Formula; Space group; Case; Method; Remark; Result; measured
CoIr7; Fm-3m, #225; -; BLYP; -; calculated Eg 0.00 eV; -
AlB2; P6/mmm; -; PBEsol; -; mean atomic volume 8.5 Å³ per atom; -
ZnRh4Zr2Sc; R-3m, #166; +3% biaxial strain in the (11-20) plane; PBEsol; -; "electronic density of states near the Fermi level (within about 0.2 eV) 0.544 states/eV per atom; energy relative to the unstrained structure 15.47 meV/atom; half-trace of the in-plane stress tensor (compression negative) 5.036 GPa"; -
Pt2Ta3ZrGe4; P1, #1; -; HSE06; -; electronic density of states near the Fermi level (within about 0.4 eV) 0.282 states/eV per atom; -
gupeiite (triiron silicide); -; +1.2% uniaxial strain along [001]; LDA; -; "electronic density of states near the Fermi level (within about 0.2 eV) 1.117 states/eV per atom; average Fermi velocity 1.628 10⁵ m/s; DOS spin polarization near EF 37.68 %; maximum local spin moment 2.333 Bohr magnetons"; unstrained Fe3Si (Cu2MnAl type, Fm-3m): ordered moment 2.15 μB (for Fe, Fe II site)
Mn2Cd5Ga; Pbam; -; PET-OMat-S (machine-learned potential); -; "G_VRH 21.16 GPa; Hill-averaged Young's modulus 56.20 GPa; Voigt-Reuss-Hill Poisson ratio ν_VRH 0.328; longitudinal acoustic velocity (polycrystalline average) 3.207 km s⁻¹; transverse elastic wave velocity in the polycrystal 1.622 km s⁻¹; Debye temperature from elastic constants 202.4 K"; -
Ga3Co4Fe; R-3m, #166; -2% biaxial strain in the (0001) plane; PBEsol; -; "electronic density of states near the Fermi level (within about 0.2 eV) 0.447 states/eV per atom; DOS spin polarization near EF 46.74 %; maximum local spin moment 2.679 Bohr magnetons; energy relative to the unstrained structure 12.47 meV/atom; half-trace of the in-plane stress tensor (compression negative) -8.860 GPa"; -
PtS2; P63mc; on the lattice of PbS2; r2SCAN+rVV10; -; "hole effective mass mh* harmonically averaged over directions 1.008 m_e; elastic constant C11 114.4 GPa; elastic constant C12 3.18 GPa; elastic constant C13 -7.26 GPa; elastic constant C33 -4.42 GPa"; -
Ta2Ti2BiSb; I4mm; -; PBEsol; -; mean atomic volume 20.1 Å³ per atom; -
NbSn2S6; -; two-dimensional (2D) nanosheet; MS0; -; enthalpy of formation -0.56 eV atom⁻¹; -
CuCaO2; P21/m, #11; at 6 GPa; OFR2; -; electronic density of states near the Fermi level (within about 0.2 eV) 0.237 states/eV per atom; -
AlIn2PAs2; P3m1, #156; at 1.5 GPa; HSE12s; -; calculated Eg 1.37 eV; -
TiZr4LuGe4; P4/m, #83; -; HSE06; -; calculated Eg 0.00 eV; -
3R-niobium disulfide; R3m, #160; +1% uniaxial strain along [11-20]; r2SCAN+D3(BJ); doubtful: the average over energy may be far from the value at the Fermi level itself, and can even change the other way; electronic density of states near the Fermi level (within about 0.2 eV) 0.928 states/eV per atom; -
monoclinic hafnia; P21/c, #14; +4.5% shear strain between [010] and [001]; HSE06; -; "calculated minimum direct band gap 5.798 eV; hole effective mass mh* harmonically averaged over directions 2.515 m_e; energy relative to the unstrained structure 7.589 meV/atom; shear component of the stress tensor 4.699 GPa"; unstrained HfO2 (monoclinic, P21/c): smallest direct gap 5.61 eV (powder, 300 K, diffuse reflectance)
stannite InMn2CuSe4; -; -; SevenNet-0 (machine-learned potential); -; enthalpy of formation -0.42 eV atom⁻¹; -
Sn3In2Ag3; R-3m, #166; -; PBEsol; -; mean atomic volume 22.2 Å³ per atom; -
Al2Ti5C3; R-3m, #166; +1% biaxial strain in the (11-20) plane; optB88-vdW; -; calculated Eg 0.00 eV; -
Nd2CuO4 (neodymium cuprate); I4/mmm, #139; at 4.5 GPa; PBEsol; -; relative volume change -2.775 %; -
PbPt7; Fm-3m, #225; -; vdW-DF; doubtful: the average over energy may be far from the value at the Fermi level itself, and can even change the other way; electronic density of states near the Fermi level (within about 0.2 eV) 1.164 states/eV per atom; -
Mn2WGe; P4/mmm, #123; +2.25% biaxial strain in the (001) plane; r2SCAN; -; "reflectance at 589 nm 63.72 %; real refractive index (193 nm) 1.555; imaginary part of the refractive index at 193 nm 2.913"; -
Cd2Mg2CsAs3; P-4m2, #115; -; DD-RSH-CAM; -; calculated Eg 1.44 eV; -
HfCu2Te3; C2/m, #12; -3.6% uniaxial strain along [100], other dimensions held; PBEsol; -; calculated Eg 0.00 eV; -
Li2CoMn; P4/mmm, #123; -; PBEsol+SOC; -; magnetic moment per atom 0.98 μ_B/atom; -
SnCuPd2; P4/mmm, #123; -; HSE06; -; mean atomic volume 15.4 Å³ per atom; -
Zr4Rh4SbAs3; P-43m; -1.5% uniaxial strain along [001]; HSE06; -; "ρ_calc 8.242 g/cm³; mean nearest-neighbour distance 2.628 angstrom; shortest Sb–neighbor distance in the first coordination shell 2.671 angstrom; d_max from Sb to its first coordination shell 2.671 angstrom; mean ε_trans 0.520 %"; -
CuLiPb2S2F2; P-4m2, #115; -1.2% biaxial strain in the (001) plane; HSE06; -; effective mass of electrons 0.38 m_e; -
A15 AlV3; -; -; r2SCAN+SOC; -; calculated Eg 0.00 eV; band gap 0 eV (A15, a metal, no gap)
ZnPd6Ta; P4/mmm, #123; at 12 GPa; HSE06; doubtful; electronic density of states near the Fermi level (within about 0.2 eV) 0.233 states/eV per atom; -
YAg5; C2/m; -; PBEsol; doubtful: it relaxed to a cell whose proportions differ from the given one's by over 8%; "electronic density of states near the Fermi level (within about 0.2 eV) 0.416 states/eV per atom; G_VRH 23.46 GPa; Hill-averaged Young's modulus 65.14 GPa; Voigt-Reuss-Hill Poisson ratio ν_VRH 0.388; longitudinal acoustic velocity (polycrystalline average) 3.694 km s⁻¹; transverse elastic wave velocity in the polycrystal 1.578 km s⁻¹"; -
SrHfO3 (strontium hafnate); Cmcm, #63; -; r2SCAN; -; effective mass of electrons 0.58 m_e; -
ZnCu2GeTe4; Fmm2, #42; -; PBE0; -; calculated Eg 0.99 eV; -